First-principles data

r²SCAN + spin-orbit coupling predicts that Rb3MoCl6 in P-31c has a mL(Cl) with spins along the c direction of 0.002 μ_B and an orbital moment μL of Cl with magnetisation parallel to [1 −1 0] of 0.002 μ_B.

DFT-r2SCAN predicts that AcRePO in P4/nmm has a position of the lowest plasmon resonance of 12.20 eV.

DFT-r2SCAN gives orthorhombic Ti3AuN in No. 63 a gold electric field gradient (Vzz) of 27.6 ×10²¹ V/m², an asymmetry parameter of the electric field gradient at Au of 0.38, an Au quadrupolar coupling constant CQ (absolute value) of 365 MHz and a highest pure quadrupole resonance frequency of gold of 187 MHz.

r²SCAN with hybrid band edges gives amorphous Sc0.7Ba0.3O0.82N0.35 in contact with AlGaAs2 (remark: a learned potential made the glass; this method failed its lab check) an electron tunneling barrier of 0.914 eV.

r²SCAN with HSE06 band edges gives a substitutional Co impurity at the Ti site in rhombohedral barium titanate a PL FWHM (300 K, hole capture, initial charge -2) of 0.55 eV.

G0W0 from PBE gives Ag2WO4 in Pnn2 (on the r2SCAN structure) a calculated bandgap energy of 3.02 eV. In experiments on it, the optical gap is 3.22 eV (at an unstated temperature, on a commercial sample).

r²SCAN+U+rVV10 gives triclinic Ag3MnBr2Cl6 in No. 2 a ΔHf of -0.71 eV atom⁻¹.

DFT-r2SCAN predicts that orthorhombic IrSn2 in No. 64 has an iridium electric field gradient (Vzz) of -2.43 ×10²¹ V/m², an asymmetry parameter of the electric field gradient at Ir of 0.27, an Ir quadrupolar coupling constant CQ (absolute value) of 48.0 MHz and a highest pure quadrupole resonance frequency of iridium of 24.3 MHz.

r²SCAN + spin-orbit coupling gives tetragonal MnFeRu2 in No. 123 a m_orb(Mn) for M ∥ b of 0.026 μ_B, a m_orb(Fe) for M ∥ b of 0.062 μ_B, a m_orb(Ru) for M ∥ b of 0.012 μ_B, an orbital moment of Mn for a-axis magnetisation of 0.026 μ_B, an orbital moment of Fe for a-axis magnetisation of 0.059 μ_B and an orbital moment of Ru for a-axis magnetisation of 0.011 μ_B.

r²SCAN+rVV10 shifted to the HSE06 gap predicts that KBrCl in C2/m has an Abbe's number of 11.

r²SCAN+rVV10 with HSE06 band edges predicts that a substitutional Mn impurity at the Ga site in orthorhombic ordered Ga0.2Al0.8Sb in No. 44 (in the growth environment that most promotes this defect) (remark: further charges may be stable) has a formation energy E_f of the defect with charge 0 for a Fermi level at the top of the valence band of 1.13 eV.

DFT-r2SCAN predicts that trigonal Th2CH in No. 156 has a Drude plasma frequency of 3.01 eV, an rms Fermi velocity ⟨v_F²⟩^(1/2) of 4.11 ×10⁵ m/s, an interconnect figure of merit ρλ of 23.5 ×10⁻¹⁶ Ω m², a lowest Drude plasma frequency of 2.97 eV, an ωp,max of 3.10 eV and a ρλ along the most favorable axis of 21.9 ×10⁻¹⁶ Ω m².

r²SCAN+rVV10 predicts that monoclinic platinum(IV) sulfate in No. 12 (T/K = 300) has a κ_lat of 6.0 W/m·K, a κL (isotopically pure) of 6.0 W/m·K, a polycrystalline lattice thermal conductivity (100 nm grain size) of 4.7 W/m·K, a lattice component of thermal diffusivity of 2.9 mm²/s and a mode-heat-capacity-weighted average anharmonic linewidth as a percentage of frequency of 1.3.

r²SCAN+rVV10 predicts that the 197Au Mössbauer spectrum of AuInBi in C2/m has a quadrupole splitting ΔEQ of Au of 1.15 mm/s, a gold electric field gradient (Vzz) of 10.9 ×10²¹ V/m² and an asymmetry parameter of the electric field gradient at Au of 0.02.

r²SCAN + spin-orbit coupling predicts that Ni7Zn3 in C2/m has a MAE/V of 0.59 MJ/m³, an E_MCA of 0.059 meV per magnetic atom, a μ₀H_a of 5.6 T, a magnetic hardness parameter √(K/(μ₀M_s²)) of 3.25 and a theoretical maximum energy product of 14 kJ/m³.

DFT-r2SCAN gives hexagonal IrAl6Ge2 in No. 189 an iridium electric field gradient (Vzz) of 15.0 ×10²¹ V/m², an asymmetry parameter of the electric field gradient at Ir of 0.00, an Ir quadrupolar coupling constant CQ (absolute value) of 296 MHz and a highest pure quadrupole resonance frequency of iridium of 148 MHz.